Calculated properties

| compound | space group | case | functional | remark | result | measured |
|---|---|---|---|---|---|---|
| orthorhombic Zn₂PbO₄ (110) | Imma, #74 | - | r²SCAN | may be polar | γ_surf 1.07 J m-2 | - |
| tetragonal PtCo₂S₃ | P4₂/mmc, #131 | - | r2SCAN+rVV10 | - | average volume per atom 17.8 Å^3/atom | - |
| monoclinic TcTiPb₂O₆ | C2/m, #12 | - | HSE06 | - | theoretical band-gap energy 1.78 eV | - |
| tetragonal Co₂MgCaN₂ | P4̄m2, #115 | double counting: following, bands: r2scan, kelvin: 600 | r2SCAN+DMFT at 600 K | - | spectral weight on magnetic ions normalised to the total at the poorer edge of the DMFT energy gap, assigned 0 if there is no gap or a broad band sets it 0.00 % | - |
| TaNbO4 | I41md | - | r²SCAN | - | G 90 GPa; Young's modulus E 241 GPa | - |
| hexagonal tungsten dioxide | P6₃/mmc, #194 | - | r2SCAN+rVV10 | - | G 69 GPa; Young's modulus E 173 GPa | - |
| monoclinic ZrZnBi₂O₆ | P2₁/c, #14 | - | r2SCAN+rVV10 | - | mass per unit volume 8.11 g cm⁻³; decomposition energy (negative if stable) 65 meV/atom; energy of cohesion 5.07 eV per atom | - |
| monoclinic titanium(IV) nitride | C2/m, #12 | - | r²SCAN | - | E_form -1.64 eV per atom | - |
| orthorhombic NiSc₂Ca | Cmcm, #63 | - | r²SCAN | the magnetic order is undecided | maximum local magnetic moment 0.08 μB; net magnetization 0.01 T; spin polarization ratio at the Fermi energy (absolute value) 3 % | - |
| rhombohedral Mn₂Ti₄Mg (112̄6) | R3̄m, #166 | - | r²SCAN | - | γ_surf 1.87 J m-2 | - |
| K5Ba3Nb4Mo4O24 | C2 | - | r²SCAN | - | average volume per atom 12.9 Å^3/atom | - |
| γ-SnF2 | P41212 | - | r2SCAN+rVV10 | - | average volume per atom 17.4 Å^3/atom | SnF2 (P212121): volume = 18.11 Å³/atom (diffraction) |